Q: What does r²SCAN+rVV10 give for TiMoTe₄ (P6̄m2) (constrained to the WMoTe₄ lattice)?
A: The DOS near E_F (about ±0.2 eV) is 0.297 states/eV per atom.

Task: estimate the r²SCAN+rVV10 result for boron nitride (Fmm2).
Answer: average electron effective mass 0.45 m_e

Q: What does PBE+D3(BJ) give for indium monotelluride (C2/m) (remark: without LO-TO splitting)?
A: The ω_max(Γ) is 183 1/cm.

Task: estimate the PBEsol result for Ge6TeSe5 (Cm) (+2.4% uniaxial strain along [001]).
Answer: distance from Te to its farthest first-shell neighbor 2.991 angstrom and average lateral strain -1.207 %

Q: What does r²SCAN+D3(BJ) give for AgAu₂Sn (R3m)?
A: The DOS near E_F (about ±0.2 eV) is 0.239 states/eV per atom.

Q: What does GW (G0W0@PBE) give for Ge₃SiO₈ (Immm)?
A: The computed lowest direct bandgap is 4.566 eV.

Task: estimate the r2SCAN result for Hf₃ZrO₈ (P1̄).
Answer: volume per atom 11 Å³ per atom

Q: What does PET-OMAD-S (machine-learned potential) give for γ-TiCu (P4/nmm) (at 6 GPa) (remark: without LO-TO splitting)?
A: The ω_max(Γ) is 321 1/cm.

Q: What does PBEsol give for Ag₁₂Sn₃Sb (Pmm2)?
A: The distance from Sb to its farthest first-shell neighbor is 3.015 angstrom.

Task: estimate the PBEsol result for InAl2P3 (P3m1).
Answer: average electron effective mass 0.34 m_e

Task: estimate the PBE result for FePd₂Pt (Pmmm) (constrained to the FeCo₂Pt lattice).
Answer: DOS near E_F (about ±0.2 eV) 0.974 states/eV per atom, average Fermi velocity 3.351 10⁵ m/s, degree of spin polarisation around E_F -8.17 % and maximum site-projected spin moment 2.803 Bohr magnetons

Task: estimate the rVV10 result for alpha-SnSe (Pnma).
Answer: computed lowest direct bandgap 0.813 eV
In the lab, it shows a smallest direct gap of 1.05 eV (orthorhombic layered Pmcn, 300 K, polarised white-light reflection/transmission).